Ga2AlP2N (Imm2) by DD-RSH-CAM -> theoretical smallest direct gap 1.262 eV
zinc-blende CdTe (F-43m), +0.8% uniaxial strain along [110] by HSE06 -> theoretical smallest direct gap 1.474 eV, energy relative to the unstrained cell 0.289 meV/atom, uniaxial stress, positive in tension 0.328 GPa [experiment: unstrained CdTe (F-43m): band gap = 1.45 eV (bulk)]
rhombohedral LiNbO3 (R3c), +0.5% equibiaxial strain in (11-20) by GW (G0W0@HSE06) -> theoretical smallest direct gap 5.705 eV [experiment: unstrained LiNbO3 (R3c): smallest direct gap = 4.0 eV (single crystal, 298 K, direct transition)]
In2SeCl4 (I4/mmm) by rev-vdW-DF2 -> theoretical smallest direct gap 1.442 eV
Cs2LaBiTe4 (P2/m) by TPSSh -> theoretical smallest direct gap 2.163 eV
Mg3SSeTe (Cm) by HISS+SOC -> theoretical smallest direct gap 3.268 eV
defect stannite ZnGa2Se4 (I-42m) by LC-ωPBE -> theoretical smallest direct gap 6.592 eV [experiment: band gap = 2.44 eV (defective stannite, single crystal, 0 K, temperature-dependent optical absorption)]
TiBr2 (R3m), lattice parameters set to TiCl2 values by HSE06+D3 -> theoretical smallest direct gap 1.749 eV